First-principles data

r2SCAN+rVV10 run on TiAs (#194), -1.5% uniaxial strain along [1-100] finished: theoretical bandgap = 0.00 eV
PBE+D3(BJ) run on KYInTaO₆ (#99), on the lattice of KYBiTaO6 finished: theoretical bandgap = 1.74 eV
HSE06 run on GdScO3 (P3m1) (remark: doubtful: the step to a band edge, which was taken from another method's bands, may not hold here) finished: theoretical bandgap = 5.44 eV
HSE06 run on MgCr₂O₄ (#141) finished: theoretical bandgap = 4.46 eV [expt.: MgCr2O4 (Fd-3m): optical gap = 1.95 eV (nanostructure, diffuse reflectance)]
PBEsol run on InBN₂ (#156) finished: theoretical bandgap = 0.80 eV
PBEsol run on AlB2-type ThAl₂, +1.2% uniaxial strain along [0001] finished: theoretical bandgap = 0.00 eV
SCAN run on cubic LaAlO₃ finished: theoretical bandgap = 3.97 eV [expt.: LaAlO3 (perovskite): band gap = 5.6 eV (d-state bandgap)]
RPBE run on HfSnS₄ (#65), at 1.5 GPa finished: theoretical bandgap = 0.00 eV